First-principles data

formula	symmetry	case	method	remark	result	experiment
ZnIn2GeAs4	I-42m	on the lattice of ZnIn2SnAs4	PET-OMat-S (machine-learned potential)	-	elastic stiffness constant C44 36.56 GPa; ν_VRH 0.215; polycrystalline longitudinal elastic wave velocity v_l 3.983 km s⁻¹; transverse acoustic velocity v_T in polycrystalline form 2.399 km s⁻¹; Θ_D (elastic) 260.1 K	-
Ag3BiSe4	No. 31	-	PBEsol	-	V/N 27.3 Å3/atom	-
Rb3ScF6	No. 225	-	MVS	-	calculated bandgap 7.50 eV	-
Bi2SbS4	No. 74	+2% uniaxial deformation along [100]	r2SCAN	-	a-axis length 8.075 angstrom; b lattice parameter 11.13 angstrom; c-axis lattice parameter 8.285 angstrom; density ρ 5.960 g/cm3; average nearest-neighbor distance 2.803 angstrom; shortest bond length from Bi to its first coordination sphere 2.784 angstrom	-
C12H12Cl4AuN2	No. 2	-	rev-vdW-DF2	doubtful: a missing or small moment may come from starting with too little spin, or none	density of electronic states g(E) within roughly 0.4 eV on either side of the Fermi level 0.136 states/eV per atom	-
Mn3FeB3C	No. 6	+1.6% (001) biaxial strain	HSE06	doubtful: it relaxed to a cell whose proportions differ from the given one's by over 8%	calculated bandgap 0.00 eV	-
Ge3Bi2Se3Te3	No. 160	-	LDA	-	density of electronic states g(E) within roughly 0.4 eV on either side of the Fermi level 0.168 states/eV per atom	-
β-SnS	No. 63	+1.6% uniaxial deformation along [010]	LDA	doubtful: the gap is so narrow that the bands may be crossed or inverted	calculated bandgap 0.11 eV	unstrained SnS (orthorhombic (GeS-type, Pnma)): band gap 1.16 eV (single crystal, 20 K, x-polarised optical absorption)